Computed values

Calculations on a vanadium-for-germanium substitution in alpha-quartz germanium dioxide (1 of 9 replaced) with HSE06 hybrid DFT yield a lattice constant a of 5.108 Å, a lattice constant c of 5.692 Å, a mean distance from the doped site to its 4 nearest neighbours of 1.772 Å and a change in volume per atom of 2.065 %.
With r2SCAN+rVV10, we obtain for a phosphorus-for-antimony substitution (site 2 of 2) in trigonal GST-147 (1 of 12 replaced) a lattice constant a of 4.255 Å, a lattice constant c of 23.86 Å, a mean distance from the doped site to its 6 nearest neighbours of 2.951 Å and a change in volume per atom of -0.844 %.
In the lab, bulk Co (A1, Fm-3m) shows a band gap of 0 eV (metallic, no gap). With DFT-LDA, we obtain for the (111) surface of Co (Fm-3m) (18.0 Å film) a calculated band gap of 0.00 eV.
With r2SCAN+rVV10, we obtain for a tin-for-germanium substitution in ZnCr₂GeO₆ (R3, No. 146) (1 of 4 replaced) a net spin moment of the cell of 24 μB and a largest spin moment on one atom of 2.592 μB.
With PET-OMAD-S (machine-learned potential), we obtain for the (10-10) surface of Sc3Cu3SiGe2 (P-62m) (11.1 Å film) a surface energy of 1.77 J/m2.
With r2SCAN+rVV10, we obtain for Nb4SeS7 (P3m1) a density of states within about 0.4 eV of the Fermi level of 0.518 states/eV per atom and an energy of mixing from NbSe2 and NbS2 in the P-3m1 structure of 0.441 meV/atom.
Calculations on rutile VO2 (P42/mnm) with PBEsol+DMFT yield a largest lasting moment of a d shell in the paramagnet of 0.654 μB and a largest instantaneous moment of a d shell of 1.573 μB.
With DFT (PBEsol), we obtain for Cd substituting for Cu in AgCu2Cl4 (P-42m) (1 in 8) a density of states within about 0.4 eV of the Fermi level of 0.835 states/eV per atom, a spin polarisation near the Fermi level of -18.22 % and a largest spin moment on one atom of 0.205 μB.
With DFT (PBEsol), we obtain for ordered Sn₀.₅Ge₀.₅SeTe (P1, No. 1) an electron effective mass of 0.29 m_e.
With DFT (PBEsol), we obtain for a neutral La interstitial in La3Pt2Cu2Ge4 (Immm) (33-atom cell) a density of states within about 0.4 eV of the Fermi level of 0.572 states/eV per atom.
With DFT (PBEsol), we obtain for V₂TiMoO₈(010) (Cmm2, No. 35) (9.9 Å thin film) a surface energy of 0.60 J/m2.
With DFT (PBEsol), we obtain for AgS₂(001) (Pa3̄, No. 205) (15.3 Å thin film) a surface energy of 0.30 J/m2.
With DFT-LDA, we obtain for the (100) surface of MgZn2Se2Te (Imm2) (6.2 Å film) an electron affinity of 3.65 eV.
Calculations on a (10-10) film of Sc3NiAl3Si2 (about 11 Å thick (on the ordered crystal's own axes)) with WC yield a work function of 3.13 eV.
Calculations on NbAlC (P4/nmm, No. 129) with r2SCAN+rVV10 yield a density of states within about 0.2 eV of the Fermi level of 0.453 states/eV per atom.
Calculations on HfZr₂Co₄Si₄ (Imm2, No. 44) with MACE-MPA-0 (machine-learned potential) yield a bulk modulus of 194 GPa.
With r2SCAN meta-GGA, we obtain for a neutral vacancy on the zirconium sublattice (15-fold site) in Zr₃InN (Cmcm, No. 63) (30-atom host supercell) a density of states within about 0.4 eV of the Fermi level of 0.601 states/eV per atom.
Calculations on ordered Sr₀.₅Ca₀.₅NbO₃ (I4̄2m, No. 121) with HSE06 hybrid DFT (remark: doubtful: it includes the strain energy of another functional's geometry) yield a formation energy of -2.84 eV/atom.
Calculations on a film, in (111) orientation, of AuGa₂ (ca. 10 Å thick, outermost gallium exchanged for antimony) with DFT (PBEsol) yield a density of states within about 0.2 eV of the Fermi level of 0.336 states/eV per atom.
With rev-vdW-DF2, we obtain for a neutral Ta vacancy (next to 3 C and 3 N) in TaNbCN (P3m1) (48-atom cell) a density of states within about 0.4 eV of the Fermi level of 0.363 states/eV per atom.
With r2SCAN meta-GGA, we obtain for ZrV₂Ga₄ (I4/mmm, No. 139) a density of states within about 0.2 eV of the Fermi level of 0.334 states/eV per atom.
Calculations on a neutral O vacancy (next to 1 Bi and 1 Sc) in ScBiO3 (P-1) (30-atom cell) with r2SCAN meta-GGA yield a calculated widest gap near the Fermi level of 1.398 eV and a calculated gap between filled and empty levels of 1.398 eV.
With r2SCAN meta-GGA, we obtain for a neutral nitrogen interstitial in Ca₃IrSn₃ (P1̄, No. 2) (28-atom host supercell) a largest shift of a host atom of 0.272 Å.
Calculations on Pt substituting for Au in UAu2 (P6/mmm) (1 in 24) with r2SCAN meta-GGA (remark: not the ground state) yield a density of states within about 0.4 eV of the Fermi level of 1.051 states/eV per atom, a spin polarisation near the Fermi level of 34.37 %, a net spin moment of the cell of 26.96 μB and a largest spin moment on one atom of 2.558 μB.
Calculations on CoAuCuSn₃(101̄0) (P3̄m1, No. 164) (10.6 Å thin film) with r2SCAN meta-GGA yield a work function of 4.42 eV.
With DFT (PBEsol), we obtain for FeNi₆ (R3̄, No. 148) a lowest optical phonon at the zone centre (negative if imaginary) of 188.6 cm⁻¹.
With DFT-LDA, we obtain for a selenium-for-tellurium substitution (site 3 of 3) in Ag₂SnTe₃ (Cc, No. 9) (1 of 18 replaced) a substitution energy of -0.24 eV.
Calculations on a neutral vacancy on the yttrium sublattice (next to 3 Ge, 2 Se and 1 Te) in Y₆Ge₃Se₂Te (C2/m, No. 12) (36-atom host supercell) with r2SCAN+D3(BJ)-ATM yield a density of states within about 0.4 eV of the Fermi level of 0.314 states/eV per atom.
With DFT (PBEsol), we obtain for SrMgAg (P4/nmm, No. 129) a volume of 27.5 Å³/atom.
Calculations on K substituting for La (9-fold site) in La3Al2O7 (I4/mmm) (1 in 12) with r2SCAN meta-GGA yield a density of states within about 0.4 eV of the Fermi level of 0.085 states/eV per atom.
In the lab, MnB (Cmcm) shows a = 3.01, b = 7.639, c = 2.942 Å (single crystal, single-crystal X-ray diffraction, on the paper's own axes). Calculations on MnB (Cmcm) with DFT (PBEsol) yield a lattice constant a of 2.913 Å, a lattice constant b of 7.532 Å and a lattice constant c of 2.936 Å.
Calculations on YbCuBi (P6₃mc, No. 186) with HSE06 hybrid DFT (remark: doubtful: it includes the strain energy of another functional's geometry) yield a formation energy of -0.58 eV/atom.